Calculated properties

Sr2FeO2F2 (I4/mmm), -3.6% strain along the [110] axis, no transverse cell relaxation; TM; net magnetic moment 0.47 μB/atom
VSe (P63/mmc), uniaxially strained by +2% along [0001]; r2SCAN (remark: not the ground state); net magnetic moment 1.50 μB/atom
VSeBr (P21/m); mTASK; net magnetic moment 0.67 μB/atom
Cr2Fe (P-3m1), at 2.5 GPa; LDA; net magnetic moment 0.61 μB/atom
MgRuAl (Pmmm); HSE06; net magnetic moment 0.13 μB/atom
MnGaGe (P4/nmm), uniaxially strained by -2.4% along [100]; LDA+SOC; net magnetic moment 0.66 μB/atom; vs experiment: unstrained MnGaGe (P4/nmm): saturation moment per atom = 0.5533 μB (4.2 K, saturation magnetization)
HfVS4 (P2/m); AM05+SOC; net magnetic moment 0.17 μB/atom
MnFe3Al2 (Cmmm); optB86b-vdW+SOC; net magnetic moment 0.25 μB/atom
FeCo2Sn4 (I4/mmm); WC; net magnetic moment 0.26 μB/atom
Co2CrSe4 (P-42m); vdW-DF-cx; net magnetic moment 0.28 μB/atom
Zr2VAl3 (R-3m); r2SCAN; net magnetic moment 0.21 μB/atom
CrAuSe4 (P2/m); HSE03; net magnetic moment 0.00 μB/atom
fct CoPt, +2% strain along the [001] axis, no transverse cell relaxation; PBEsol; net magnetic moment 1.12 μB/atom; vs experiment: unstrained CoPt (P4/mmm): net moment = 1.2 μB/atom
Na2MnSnI6 (R3); LDA; net magnetic moment 0.50 μB/atom
YMnFeSi2 (I-4m2); HSE06; net magnetic moment 1.32 μB/atom
V2Se2BrCl (Pm); HSE06+D3(BJ); net magnetic moment 0.67 μB/atom